ScAu₂Sb (space group I4/mmm, No. 139) was studied in mBEEF, where its cell volume per atom equals 19.4 Å3/atom.

Within PBEsol, Cd₂C₃ (space group C2/m, No. 12) is found to have a cell volume per atom of 14.7 Å3/atom.

Within r²SCAN, VCrIr₃Co₃ (space group P-6m2, No. 187) (remark: doubtful) is found to have a cell volume per atom of 12.7 Å3/atom.

SrAg₂Zn (space group R-3m, No. 166) was studied in rev-vdW-DF2, where its cell volume per atom equals 23.9 Å3/atom.

Lu3ScIn4 (space group I4/mmm) was studied in r²SCAN+SOC, where its cell volume per atom equals 23.9 Å3/atom.

Experiment gives CoSi2 (Fm-3m) at ambient pressure a volume of 12.87 Å³/atom (diffraction). CoSi₂ (space group I4/mcm, No. 140) (at 4.5 GPa) was studied in SCAN+rVV10, where its cell volume per atom equals 11.4 Å3/atom.

HfRuRhGa (space group F-43m, No. 216) (+3% biaxial strain in the (001) plane) was studied in SCAN, where its cell volume per atom equals 15.4 Å3/atom.

Al₂Se₂Te (space group I4₁md, No. 109) (-1.5% uniaxial strain along [100]) was studied in PET-OMAD-S (machine-learned potential), where its cell volume per atom equals 27.8 Å3/atom.

Experiment gives GaTeCl (Pnnm) a volume of 28.80 Å³/atom (diffraction). Within LDA, GaTeCl (space group P2₁/m, No. 11) is found to have a cell volume per atom of 26.9 Å3/atom.

Within r²SCAN, Ti₂TaSb (space group P4/mmm, No. 123) is found to have a cell volume per atom of 18.0 Å3/atom.

Zn2Cd3SSe4 (space group Imm2) (+1.5% biaxial strain in the (001) plane) was studied in vdW-DF2, where its cell volume per atom equals 29.2 Å3/atom.

ZrNbMoCu (space group F-43m, No. 216) was studied in LDA, where its cell volume per atom equals 16.0 Å3/atom.

Sc₄AgZn (space group P4/mmm, No. 123) was studied in r²SCAN, where its cell volume per atom equals 21.4 Å3/atom.

Within TM, NbIrCo (space group P6₃/mmc, No. 194) is found to have a cell volume per atom of 13.7 Å3/atom.

AgGa₂AsSe₂ (space group I-4m2, No. 119) was studied in r²SCAN, where its cell volume per atom equals 24.2 Å3/atom.

Within PBEsol, CaMgSn2O6 (space group Imm2) is found to have a cell volume per atom of 12.0 Å3/atom.

Within PET-OMAD-S (machine-learned potential), Ag₃Zn (space group I4/mmm, No. 139) is found to have a cell volume per atom of 15.9 Å3/atom.

PtCu₄ (space group I4/m, No. 87) was studied in PET-OMat-S (machine-learned potential), where its cell volume per atom equals 12.7 Å3/atom.

Within r²SCAN, InGa₄AsBi₄ (space group R3m, No. 160) is found to have a cell volume per atom of 31.4 Å3/atom.

Within PBEsol, ScAlIn (space group F-43m, No. 216) is found to have a cell volume per atom of 22.3 Å3/atom.

Within HSE06, Mg₃N₂ (space group P6₃/mmc, No. 194) (-0.75% biaxial strain in the (0001) plane) is found to have a cell volume per atom of 12.3 Å3/atom.

AuGaTe₂ (space group P1, No. 1) was studied in HSE06+D3(BJ), where its cell volume per atom equals 25.5 Å3/atom.

Within vdW-DF3-opt2, Ag₃Ge (space group Pm-3m, No. 221) is found to have a cell volume per atom of 17.4 Å3/atom.

Within PBEsol, RbCsSc2Se4 (space group P-6m2) is found to have a cell volume per atom of 27.3 Å3/atom.

Sr₂AgP (space group R-3m, No. 166) was studied in LDA, where its cell volume per atom equals 29.9 Å3/atom.

Within rigid-ion Morse (force field), Sr₂MnO₃ (space group Immm, No. 71) (-1% uniaxial strain along [010]) (remark: doubtful: it relaxed to a cell whose proportions differ from the given one's by over 8%) is found to have a cell volume per atom of 15.6 Å3/atom.

Within rVV10, Sr2Mg3O5 (space group Immm) (+1.6% uniaxial strain along [001]) is found to have a cell volume per atom of 13.4 Å3/atom.

KSrTlCl6 (space group P312) was studied in MACE-MPA-0 (machine-learned potential), where its cell volume per atom equals 34.0 Å3/atom.

Within SevenNet-l3i5 (machine-learned potential), CdPtH6 (space group R-3) is found to have a cell volume per atom of 10.4 Å3/atom.

VRuNi (space group P-6m2, No. 187) was studied in PBEsol, where its cell volume per atom equals 12.2 Å3/atom.

Within HSEsol, Cu₂SiSe₃ (space group Imm2, No. 44) (at 0.5 GPa) is found to have a cell volume per atom of 20.2 Å3/atom.

MgHfAu₂ (space group Fm-3m, No. 225) was studied in r²SCAN, where its cell volume per atom equals 18.3 Å3/atom.